Simulation summary

According to RPBE, NiVBiO6 [Cc, no. 9] (remark: doubtful: it includes the strain energy of another functional's geometry) has an E_form of -1.2 eV per atom.
At the DFT-PBEsol level, Co3Cu3Sn2 [R-3m, no. 166] shows an E_form of 0.1 eV per atom.
At the DFT-PBE level, Fe3Ni4Hg [Pmmm, no. 47] (+1.6% biaxial strain in the (001) plane) shows a net magnetic moment μ of 1.3 μ_B/atom.
According to DFT-PBEsol, SnGe2Si3N8 [C2/m, no. 12] (+1.2% uniaxial strain along [100]) has a maximum first-shell Si–neighbour separation r_max of 1.985 Å and an average Poisson strain of -0.229 %.
At the DFT-PBE level, Hf2PtNiGe2 [P-4m2] (+2% biaxial strain in the (001) plane, other dimensions held) shows a calculated direct gap E_g,dir of 0.605 eV.
At the SevenNet-0 (machine-learned potential) level, cubic perovskite BaZrO3 shows an average volume per atom of 15 Å3/atom. In experiments on it, the volume is 14.73 Å³/atom (diffraction).
According to DFT-HSE06, Ru4Ge3Sn [R3] (remark: doubtful: the step to a band edge, which was taken from another method's bands, may not hold here) has a calculated direct gap E_g,dir of 0.482 eV.
At the PBE+D3(BJ) level, GaTaS2Se2 [P2/m] shows a calculated VBM–CBM gap of 0.0 eV.